Computed values

* CaFe2O4-type SrY2O4: G0W0 from r2SCAN calculated G₀W₀ quasiparticle band gap 6.05 eV [experimental value: band gap = 6.1 eV (vacuum-ultraviolet reflectance)]
* orthorhombic LaTe3 (Cmcm): r2SCAN+rVV10 theoretical density 6.70 g/cm3, energy relative to competing phases -12 meV/atom, crystal binding energy relative to isolated atoms 4.19 eV per atom, DOS at the Fermi level 0.20 per eV per atom [experimental value: density = 6.88 g/cm³ (orthorhombic (pseudotetragonal))]
* tetragonal ZrCo2Si2(001) slab (I4/mmm), spin polarization neglected: r²SCAN electron work function 3.5 eV
* orthorhombic Ca3Cu4(010) slab (Immm): r²SCAN electron work function 2.8 eV
* larsenite (PbZnSiO4): r²SCAN theoretical density 6.12 g/cm3, energy relative to competing phases -7 meV/atom, crystal binding energy relative to isolated atoms 5.08 eV per atom [experimental value: density = 5.9 g/cm³ (larsenite)]
* gamma-Nb4N3 (I4/mmm), V_N[0] center: r²SCAN vacancy-induced change in total magnetic moment 0.00 μB
* monoclinic BeP2 (C2/c), Li_Be center: r2SCAN, against HSE06's band edges min(ET − EV, EC − ET) for the deepest defect level 0.14 eV, dopant acceptor level above the VBM 0.14 eV
* tetragonal MgCdZn2Te4 (I-42m): r2SCAN+rVV10 magnetization M 0.0 Bohr magnetons per atom
* monoclinic Pb2TeO5(100) slab (C2/c): r²SCAN EA (semi-local DFT) 3.04 eV, IE (semilocal DFT) 5.74 eV
* orthorhombic Ag3SbS4(230) slab (Pmn21): r²SCAN surface energy γ 0.2 J/m²
* β-W, dilute Cr solute: GGA-PBEsol E_sol(Cr_W) 0.27 eV, W-site substitutional solution enthalpy of Cr at solute saturation 0.27 eV, Cr_W defect relaxation volume ΔV_rel -4.3 Å^3
* cubic La3HfO(111) slab (Pm-3m): r2SCAN+rVV10 electron work function 3.4 eV
* orthorhombic Zr4CN(101) slab (Imma): r²SCAN surface energy γ 1.9 J/m²
* Y2SiO4(CO3) (P-1): an estimate of Ce³⁺'s light (r2SCAN+U ΔSCF and a learned potential's force constants, scaled to measurement) estimated Ce³⁺ 5d→4f emission energy 3.37 eV
* Sc5S2 (C2/c), (100) surface: r²SCAN (remark: on (100), next to Sc) DFT-r2SCAN reaction barrier for H2 dissociation from the adsorbed molecular precursor 0.00 eV, final-state energy for H2 dissociation onto adjacent sites (r2SCAN) -2.45 eV, r2SCAN TS energy for H2 dissociation relative to the gas-phase molecule and clean surface -0.15 eV
* BaNb7O9 (P4/mmm), interstitial C: r²SCAN binding energy Eb of one inserted C atom 0.24 eV, lattice volume expansion due to a single carbon interstitial 6.2 Å^3, change in total magnetic moment of the cell on adding one C atom 0.00 μB